First-principles data

Within r²SCAN+rVV10, Cu substituting for Ni (site 6 of 6) in PtNi3Ge2Si2 in Pm (8.33% Cu) is found to have an electronic density of states near the Fermi level (within about 0.4 eV) of 0.302 states/eV per atom. Within GGA-PBEsol, a neutral tin vacancy defect (VSn) (4-fold site) in Ge2Si3C3Sn2 in No. 8 (30-atom simulation cell) is found to have an electronic density of states near the Fermi level (within about 0.4 eV) of 0.279 states/eV per atom. Ta substituting for W in NbWSSe3 in P3m1 (1 in 4) was studied in DFT-LDA (remark: doubtful), where its electronic density of states near the Fermi level (within about 0.4 eV) equals 0.497 states/eV per atom. Within GGA-PBEsol, MoW2NbSe8 in No. 156 is found to have an electronic density of states near the Fermi level (within about 0.4 eV) of 0.214 states/eV per atom. Within DFT-LDA, substitutional phosphorus on the carbon site (PC) in Zr2CS MAX phase in No. 194 (substituted fraction x = 1/8) is found to have an electronic density of states near the Fermi level (within about 0.4 eV) of 0.284 states/eV per atom. Within AM05, TaFePb2O6 in No. 123 (remark: not the ground state) is found to have an electronic density of states near the Fermi level (within about 0.4 eV) of 0.269 states/eV per atom, a spin polarization around the Fermi energy of -42.86 % and a largest on-site spin moment of 3.201 μB. Measurements on TaFePb2O6 (alloy, R3m) find an ordered moment of 3.08 μB (for Fe, 10 K, neutron powder diffraction). Within GGA-PBE, substitutional manganese on the iron site (MnFe) (13-fold site) in Fe2P in No. 129 (dopant: Mn, 6.25%) is found to have an electronic density of states near the Fermi level (within about 0.4 eV) of 0.955 states/eV per atom, a spin polarization around the Fermi energy of -53.74 %, a total spin magnetic moment of the cell of 23.18 μB and a largest on-site spin moment of 2.322 μB. 3R-NbS2 was studied in GGA-PBE (remark: doubtful), where its electronic density of states near the Fermi level (within about 0.4 eV) equals 0.683 states/eV per atom. Within GGA-PBEsol, substitutional zinc on the nickel site (ZnNi) in NiMgH2 in No. 123 ((001) biaxial strain ε∥ = +1% (ordered-cell indexing), 25% Zn) is found to have an electronic density of states near the Fermi level (within about 0.4 eV) of 0.178 states/eV per atom. Within DFT-LDA, Co7Ti4Ge6 in No. 229 is found to have an electronic density of states near the Fermi level (within about 0.4 eV) of 0.679 states/eV per atom. MoTa2C3 in No. 12 was studied in GGA-PBEsol, where its electronic density of states near the Fermi level (within about 0.4 eV) equals 0.398 states/eV per atom. Within GGA-PBE, Pb2TiTaO6 in P4/mmm is found to have an electronic density of states near the Fermi level (within about 0.4 eV) of 0.297 states/eV per atom. Substitutional gallium on the silicon site (GaSi) (site 1 of 3) in Ge4Si3C in No. 160 (substituted fraction x = 1/12) was studied in GFN1-xTB (tight binding), where its electronic density of states near the Fermi level (within about 0.4 eV) equals 0.217 states/eV per atom. pyrite-type PtBi2 in Pa-3 was studied in GGA-PBE, where its electronic density of states near the Fermi level (within about 0.4 eV) equals 0.407 states/eV per atom. Within optB86b-vdW, a neutral phosphorus-on-arsenic antisite (PAs) (site 8 of 8) in As4P in No. 8 (30-atom simulation cell) is found to have an electronic density of states near the Fermi level (within about 0.4 eV) of 0.139 states/eV per atom. Ge substituting for Si (next to 2 Hf, 6 Si, 1 Ti and 3 W) in TiW2HfSi4 in Pmm2 (12.5% Ge) was studied in r²SCAN (remark: doubtful: the cells may differ in a second way, such as a distortion that only some of them made, so their differences needn't come from the stated change), where its electronic density of states near the Fermi level (within about 0.4 eV) equals 0.475 states/eV per atom. Within GGA-PBEsol, Ni5FeCoMn in No. 123 is found to have an electronic density of states near the Fermi level (within about 0.4 eV) of 1.296 states/eV per atom, a spin polarization around the Fermi energy of -31.73 % and a largest on-site spin moment of 2.684 μB. Within DFT-LDA, neutral fluorine in an interstitial position (F_i) in VS2 in No. 194 (24-atom simulation cell) is found to have an electronic density of states near the Fermi level (within about 0.4 eV) of 0.535 states/eV per atom, a spin polarization around the Fermi energy of -5.81 %, a total spin magnetic moment of the cell of 2.243 μB and a largest on-site spin moment of 0.622 μB. Within AM05, substitutional zinc on the copper site (ZnCu) in Cu2Na in No. 227 (substituted fraction x = 1/16) is found to have an electronic density of states near the Fermi level (within about 0.4 eV) of 0.281 states/eV per atom. ordered Sn0.5Ge0.5 in No. 216 was studied in GGA-PBE, where its electronic density of states near the Fermi level (within about 0.4 eV) equals 0.074 states/eV per atom. Within GGA-PBEsol, In9Co2K in No. 191 is found to have an electronic density of states near the Fermi level (within about 0.4 eV) of 0.313 states/eV per atom. Within r²SCAN, a neutral nickel-on-aluminum antisite (NiAl) (site 2 of 4) in Al4Cu2Ni in No. 160 (28-atom simulation cell) is found to have an electronic density of states near the Fermi level (within about 0.4 eV) of 0.458 states/eV per atom. Within r²SCAN, neutral nitrogen in an interstitial position (N_i) in Cr3Si-type Mo3Si (32-atom simulation cell) is found to have an electronic density of states near the Fermi level (within about 0.4 eV) of 0.459 states/eV per atom. Within RPBE, substitutional antimony on the selenium site (SbSe) in a sheet of HfSeTe (dopant: Sb, 25%) is found to have an electronic density of states near the Fermi level (within about 0.4 eV) of 0.258 states/eV per atom.